compound; space group; case; theory; remark; result; measured
LaPb3; Pm-3m; at 4 GPa; r²SCAN+D3(BJ); -; average DOS within approximately ±0.2 eV of the Fermi level 0.606 states/eV per atom; -
zinc-blende gallium phosphide; F-43m, No. 216; at 4 GPa; GGA-PBEsol; doubtful; Grüneisen coefficient at a temperature of 300 K 0.563; GaP (F-43m) at ambient pressure: Grüneisen parameter 0.76 (high-temperature value, thermal expansion)
HgMgS2; P3m1, No. 156; -; GGA-PBEsol; -; cell volume per atom 24 Å³/atom; -
hexagonal tungsten carbide; P-6m2, No. 187; -; r2SCAN meta-GGA; -; cell volume per atom 10 Å³/atom; volume 10.32 Å³/atom (diffraction)
vacancy-ordered double perovskite cesium hexachlorotitanate; -; +0.8% biaxial strain in the (001) plane; GGA-PBEsol; -; lowest zone-centre optic mode frequency (negative when imaginary) 47.21 cm-1; -
cubic Laves phase ZrMo2; -; at 5 GPa; r2SCAN meta-GGA; -; cell volume per atom 18 Å³/atom; ZrMo2 (Fd-3m) at ambient pressure: volume 17.92 Å³/atom (diffraction)
ScYGaN3; P3m1, No. 156; -; GGA-PBE; without LO-TO splitting; maximum zone-center phonon frequency (no LO-TO splitting) 605 cm-1; -
W2Al3; I4/mmm, No. 139; on the lattice of Ru2Al3; r2SCAN meta-GGA; -; "average DOS within approximately ±0.2 eV of the Fermi level 0.751 states/eV per atom; ħω_p (directional average) 5.798 eV; Drude ħω_p (ab-plane component) 6.186 eV; Drude plasma frequency for light polarized along c 4.931 eV; orientationally averaged ρλ figure of merit 7.399 10⁻¹⁶ Ω m²; (ρλ)_ab 6.477 10⁻¹⁶ Ω m²"; -
CsAu; Pm-3m; +1% biaxial strain in the (001) plane; rSCAN; -; cell volume per atom 40 Å³/atom; unstrained CsAu (Pm-3m): volume 38.71 Å³/atom (diffraction)
WV2Ru; Fm-3m, No. 225; -; GGA-PBE; -; "average DOS within approximately ±0.2 eV of the Fermi level 0.555 states/eV per atom; mean Fermi speed 3.037 10⁵ m/s; modulus of rigidity (Hill average) 115.8 GPa; Young's modulus (Voigt–Reuss–Hill average) 300.9 GPa; single-crystal elastic constant C11 440.0 GPa; single-crystal elastic constant C12 153.8 GPa"; -
Ni3CdN; Pm-3m; +2% biaxial strain in the (001) plane; GGA-PBEsol; -; "average DOS within approximately ±0.2 eV of the Fermi level 0.669 states/eV per atom; ħω_p (directional average) 3.330 eV; Drude ħω_p (ab-plane component) 3.261 eV; Drude plasma frequency for light polarized along c 3.464 eV; orientationally averaged ρλ figure of merit 13.93 10⁻¹⁶ Ω m²; (ρλ)_ab 14.90 10⁻¹⁶ Ω m²"; -
T2-MgAl2C2; P-3m1, No. 164; -3% uniaxial strain along [11-20]; HSE06@PBE; -; calculated energy gap 2.4 eV; -